Computed values

compound, space group, case, functional, result, experiment
Heusler TiNi2Ga, Fm-3m, -, DFT (r2SCAN), cell length a 5.833 Å; crystallographic density Dx 7.866 g/cm3; mean nearest-neighbour (NN) spacing 2.526 Å, a = 5.88 Å (diffraction)
GeSi5N8, F-43m, uniaxial strain ε = -1.6% along [111], DFT (r2SCAN), cell length a 7.775 Å; crystallographic density Dx 4.596 g/cm3; mean nearest-neighbour (NN) spacing 1.821 Å; min. Ge–1NN distance 1.823 Å; maximum first-shell Ge–neighbour separation r_max 1.840 Å; avg. transverse strain εT 0.171 %, -
SnSiGe2, Pmm2, uniaxial strain ε = -1.6% along [100], DFT (r2SCAN), cell length a 4.049 Å; b lattice parameter 4.139 Å; lattice parameter c 5.892 Å; crystallographic density Dx 4.911 g/cm3; mean nearest-neighbour (NN) spacing 2.483 Å; min. Si–1NN distance 2.434 Å, -
Ba2Rh2Ga intermetallic, R-3m, -, DFT (r2SCAN), cell length a 4.386 Å; lattice parameter c 29.74 Å; crystallographic density Dx 5.532 g/cm3; mean nearest-neighbour (NN) spacing 2.775 Å, -